Computed values

As measured, SbSeI (Pnma) has a formation enthalpy of -77.31 kJ/mol (powder, 298 K, electromotive force). Within SCAN, SbSeI in Pnma is found to have a heat of formation of -0.29 eV per atom. Within HSE06+D3, L12 FeNi3 in Pm-3m is found to have a B0 of 200 GPa. Within hybrid DFT (HSE06), alpha-Li2IrO3 in C2/m is found to have a maximum Gamma-point phonon wavenumber with the LO-TO correction of 679 cm-1. Within optB88-vdW, Sr₂ZnSn₂OS₆ in P4̄2₁m is found to have a heat of formation of -1.34 eV per atom. Within revPBE+D3, K₃SbS₄ in Cmc2₁ is found to have a calculated VBM–CBM gap of 2.25 eV. As measured, NbSe3 (P21/m) has a Young's modulus of 250 GPa (298 K, along chain axis, vibrating reed). Within revTPSS, the niobium selenide NbSe₃ in P2₁/m is found to have an effective isotropic shear modulus μ of 20.8 GPa, an isotropic Young's modulus of 50.0 GPa, an effective isotropic Poisson ratio of 0.202, a C11 of 25.7 GPa, a C12 of 7.8 GPa and a C13 of 14.1 GPa. Experiment gives Fe2B (I4/mcm) a formation enthalpy of -17 kcal/mol (298 K). Within r2SCAN+rVV10, tetragonal Fe2B in I4/mcm is found to have a heat of formation of -0.26 eV per atom. Within RPBE, RuIn₃ intermetallic in P4₂/mnm is found to have a calculated minimum vertical gap between the valence and conduction bands of 0.62 eV. Measurements on Y3Fe5O12 (Ia-3d) find a bulk modulus of 161.5 GPa (garnet, single crystal, 296 K, from single-crystal stiffnesses). Within DFT (r2SCAN), Y3Fe5O12 in Ia-3d is found to have a B0 of 168 GPa. In the lab, Ti5Si3 (P63/mcm) shows a = 7.465 Å (hexagonal). Within AM05, the titanium silicide Ti₅Si₃ in P6₃/mcm is found to have an a-axis lattice constant of 7.400 Å and a c of 5.059 Å. the terbium manganese oxide TbMnO₃ in Pnma was studied in B3LYP, where its heat of formation equals -3.00 eV per atom. Within HSEsol, Ba₃Gd₂P₄S₁₆ in Pbcn is found to have a spin moment at the Gd site of 6.99 μ_B. Experimentally, Fe3Al2Si4 (Cmcm) has a volume of 12.81 Å³/atom (293 K, diffraction). Fe3Al2Si4 in Cmcm was studied in r2SCAN+D4, where its average volume per atom equals 12.1 Å³/atom. Within HLE17, the potassium silver vanadium oxide KAg₁₁V₄O₁₆ in Pbca (geometry optimized with r2SCAN) is found to have a calculated VBM–CBM gap of 1.64 eV. In the lab, Bi2Ge3O9 (P63/m) shows a = 7.006, c = 9.786 Å (diffraction). Bi₂Ge₃O₉ in P6₃/m was studied in optB86b-vdW, where its a-axis lattice constant equals 6.984 Å and its c equals 9.953 Å. In the lab, CrB2 (P6/mmm) shows a shear modulus of 175 GPa (single crystal, 300 K, rectangular parallelepiped resonance), a Young's modulus of 540 GPa, a Poisson's ratio of 0.206 (single crystal, 300 K, rectangular parallelepiped resonance), a C11 of 583.7 GPa (single crystal, 300 K, rectangular parallelepiped resonance), a C12 of 117.3 GPa (single crystal, 300 K, rectangular parallelepiped resonance) and a C13 of 119.7 GPa (single crystal, 300 K, rectangular parallelepiped resonance). Within vdW-DF-cx, AlB2-type CrB₂ is found to have an effective isotropic shear modulus μ of 194 GPa, an isotropic Young's modulus of 468 GPa, an effective isotropic Poisson ratio of 0.206, a C11 of 617 GPa, a C12 of 144 GPa and a C13 of 115 GPa. Measurements on CoF2 (P42/mnm) find an ordered moment of 2.57 μB (rutile, powder, for Co, neutron diffraction). rutile CoF₂ was studied in PBE0, where its spin moment at the Co site equals 2.65 μ_B. As measured, U3Si (I4/mcm) has a volume of 19.77 Å³/atom (diffraction). U3Si in I4/mcm was studied in AM05, where its average volume per atom equals 18.2 Å³/atom. Experimentally, BeS (F-43m) has a formation enthalpy of -56 kcal/mol (zincblende, 298.15 K, solution calorimetry). Within DFT (r2SCAN), B3 BeS is found to have a heat of formation of -1.23 eV per atom. Experimentally, ScPd (Pm-3m) has a = 3.283 Å (experimental lattice constant quoted from earlier work). CsCl-type ScPd was studied in r2SCAN+rVV10, where its a-axis lattice constant equals 3.282 Å. Experimentally, PbCu2O2 (C2/c) has a = 8.223, b = 8.289, c = 6.015 Å (diffraction, on the paper's own axes). PbCu2O2 in C2/c was studied in revPBE, where its a-axis lattice constant equals 8.349 Å, its lattice parameter b equals 8.621 Å, its c equals 6.118 Å and its β equals 131.66 deg. As measured, CrPt3 (Pm-3m) has a saturation moment per atom of 0.545 μB (Cu3Au type, 0 K, ordered state). Within revPBE, L12 CrPt3 in Pm-3m is found to have a total magnetic moment per atom of 0.68 μ_B/atom. In experiments on CsGeB3O7 (Pna21), the band gap is 5.76 eV. Within G₀W₀@r2SCAN, CsGeB₃O₇ in Pna2₁ (geometry optimized with r2SCAN) is found to have a calculated VBM–CBM gap of 8.32 eV. rock salt FeO was studied in RPBE (remark: in its own antiferromagnetic order), where its total magnetic moment per atom equals 0.00 μ_B/atom. Within B3LYP, GdScO3 in Pnma (remark: in its own antiferromagnetic order) is found to have a total magnetic moment per atom of 0.00 μ_B/atom. As measured, GaS (P63/mmc) has a formation enthalpy of -210 kJ/mol (298 K, thermochemical tables). Within OFR2, β-GaS in P63/mmc is found to have a heat of formation of -0.71 eV per atom. As measured, ThC (Fm-3m) has a = 5.34 Å (fcc). rock salt ThC in Fm3̄m was studied in r2SCAN+D4, where its a-axis lattice constant equals 5.350 Å. When SnSe (Pnma) is measured, the bulk modulus is 31.1 GPa (alpha-SnSe, GeS type, orthorhombic Pnma, synchrotron powder XRD in DAC). α-SnSe was studied in r2SCAN+rVV10, Reuss's bound, as under hydrostatic pressure, where its B0 equals 29 GPa. Experimentally, CoCl2 (R-3m) has an ordered moment of 3.1 μB (rhombohedral, for Co, neutron diffraction). Within AM05, CdCl2-type CoCl₂ in R3̄m (remark: it relaxed far from the starting structure) is found to have a spin moment at the Co site of 2.46 μ_B. Experiment gives KBr (Fm-3m) a volume of 35.69 Å³/atom (diffraction). Within DFT (r2SCAN), rock-salt KBr in Fm-3m is found to have an average volume per atom of 36.2 Å³/atom. Experiment gives Ba4Au3Ge20 (Pm-3n) a volume of 23.32 Å³/atom (diffraction). the barium gold germanide Ba₄Au₃Ge₂₀ in Pm3̄n was studied in revPBE+D3, where its average volume per atom equals 23.3 Å³/atom. Within PBE0, K2NiF4-type Sr₂RuO₄ is found to have a B0 of 146 GPa.